Crystal & Space group & Case & Method & Remark & Result & measured \\
\hline
IrRhPd & P-3m1 & (10-10) surface, 7.0 Å film & DFT (PBEsol) & - & N(E) within ~0.2 eV of E$_F$ 1.496 states/eV per atom & - \\
Au$_4$CuGa & - & (010) film, ~11 Å thick ({001} of the parent tetragonal lattice), outermost Au replaced by Ag & r2SCAN meta-GGA & doubtful & N(E) within ~0.2 eV of E$_F$ 0.309 states/eV per atom & - \\
CsSnF2Br & Cm & (010) surface, 7.1 Å film & BEEF-vdW & - & ionization potential 5.95 eV & - \\
Cs$_3$HO$_8$Se$_2$ & C2/m & - & DFT (PBEsol) & - & bulk modulus B$_0$ 18 GPa & - \\
CuGa$_3$Ir$_4$ & Fmmm & - & HISS & - & N(E) within ~0.4 eV of E$_F$ 0.193 states/eV per atom & - \\
SeSiU & I4/mmm & - & HSE06 hybrid DFT & - & maximum site-projected spin moment 1.874 Bohr magnetons & - \\
Hf2ZrSnS8 & Pm & sheet, 1 layer & rev-vdW-DF2 & - & cleavage energy 0.30 J m-2 & - \\
Ag$_4$Co$_4$Cu$_3$Ru & Cm & - & MACE-MPA-0 (machine-learned potential) & - & formation enthalpy 0.34 eV atom⁻¹ & - \\
CdZn7S8 & Pm & In substituting for Zn (site 4 of 7), 1 in 14 & r2SCAN meta-GGA & - & substitutional energy 1.97 eV & - \\
Fe4Pt2Pd2Ni & - & (100) film, about 11 Å thick (on the ordered crystal's own axes), with Mn for the outermost Pd & DFT (PBEsol) & - & N(E) within ~0.2 eV of E$_F$ 0.874 states/eV per atom; spin polarization near the Fermi level -48.80 %; maximum site-projected spin moment 3.749 Bohr magnetons & - \\
BiGaSr$_4$(001) slab & C2/c & 12.3-Å-thick slab & DFT (PBEsol) & - & CBM depth below vacuum 2.56 eV & - \\
Be$_2$GeP$_4$Sn & I$\bar{4}$ & - & HSE06 hybrid DFT & - & effective mass of electrons 0.35 mₑ & - \\
AgCu$_3$Nb$_4$O$_{12}$ & P1 & - & r2SCANh & - & theoretical bandgap 1.51 eV & - \\
NaYO2 & C2/c & neutral Na-on-Y antisite (site 2 of 2), 32-atom cell, from the pure elements & DFT (PBEsol) & - & ΔE$_f$ 8.86 eV & - \\
AlCa$_4$Ga$_3$O$_{10}$ & C2 & - & r2SCAN meta-GGA & - & formation enthalpy -2.83 eV atom⁻¹ & - \\
Ba$_4$In$_2$O & I4$_1$/amd & - & r2SCAN meta-GGA & - & N(E) within ~0.4 eV of E$_F$ 0.267 states/eV per atom & - \\
La4InTe3 & I4/mmm & (100) surface, 16.0 Å film & BLYP & doubtful: it includes the strain energy of another functional's geometry & surface energy per unit area 0.35 J m-2 & - \\
NaSrAs & F-43m & neutral Na vacancy, 24-atom cell & DFT (PBEsol) & - & total magnetic moment per cell 1 Bohr magnetons; maximum site-projected spin moment 0.144 Bohr magnetons & - \\
indium monotelluride-I & - & - & HSE06 hybrid DFT & - & theoretical largest eigenvalue gap in the neighborhood of the Fermi level 0.364 eV; theoretical energy gap between occupied and unoccupied states 0.364 eV & band gap = 0.4 eV (tetragonal TlSe-type, 77 K, scanning tunnelling spectroscopy) \\
As$_2$Au$_4$PdSn & Immm & - & rev-vdW-DF2 & doubtful: it includes the strain energy of another functional's geometry & formation enthalpy 0.06 eV atom⁻¹ & - \\
Ag$_3$BrI$_2$(010) slab & Imm2 & 20.2-Å-thick slab & HSEsol & - & CBM depth below vacuum 4.11 eV & - \\
CaCu$_6$Mg$_6$ & C2/m & Mn$_\text{Cu}$ (site 2 of 2), sublattice concentration 1/12 & DFT (PBEsol) & - & N(E) within ~0.4 eV of E$_F$ 0.462 states/eV per atom; spin polarization near the Fermi level -8.39 %; total magnetic moment per cell 3.083 Bohr magnetons; maximum site-projected spin moment 3.307 Bohr magnetons & - \\
PtS$_8$Sn$_3$ & R$\bar{3}$m & sheet, 1 ML & DFT-LDA & - & CBM depth below vacuum 4.97 eV & - \\
AlAu$_2$Mg & I4/mmm & - & RPA@r2SCAN & doubtful: the cell and its end members may not have kept one structure & formation energy referenced to the I4/mmm phases of Mg$_3$Al and Au$_3$Al -324.0 meV/atom & - \\
La$_3$Zn$_2$ & I4/mmm & - & DFT (PBEsol) & - & minimum optical phonon frequency ω$_{min}$ at the Γ point (imaginary modes negative) 51.30 1/cm & - \\
CuPd$_2$Sn$_4$(10$\bar{1}$1) slab & R$\bar{3}$m & 11.0-Å-thick slab & HSE06 hybrid DFT & - & WF 4.40 eV & - \\
CuMoO4-III & P-1 & Cl substituting for O (next to 1 Cu and 2 Mo), 12.5% Cl & DFT (PBEsol) & not the ground state & N(E) within ~0.4 eV of E$_F$ 0.335 states/eV per atom; spin polarization near the Fermi level -55.29 %; total magnetic moment per cell 1 Bohr magnetons; maximum site-projected spin moment 0.411 Bohr magnetons & - \\
Al$_4$As$_3$Ga$_2$N$_3$ & P3m1 & Te$_\text{As}$ (next to 1 Al and 3 Ga), sublattice concentration 1/9 & r2SCAN meta-GGA & - & N(E) within ~0.4 eV of E$_F$ 0.101 states/eV per atom & - \\
wolframite-type zinc tungstate & - & Pt$_\text{Zn}$, sublattice concentration 1/4 & r2SCAN+D3(BJ)-ATM & - & substitutional energy 4.73 eV & - \\
Al$_3$AsBP$_3$(100) slab & Pmm2 & 9.2-Å-thick slab & vdW-DF3-opt2 & - & theoretical bandgap 0.16 eV & - \\
BPd$_6$Y$_2$ & P4/mmm & neutral V$_\text{Pd}$ (12-fold site), 36-atom supercell & HSE06 hybrid DFT & - & N(E) within ~0.4 eV of E$_F$ 0.276 states/eV per atom & - \\
Fe & P6/mmm & - & HSE06 hybrid DFT & - & magnetization M 3.05 μB/atom & Fe (Im-3m): saturation moment per atom = 2.218 μB (0 K) \\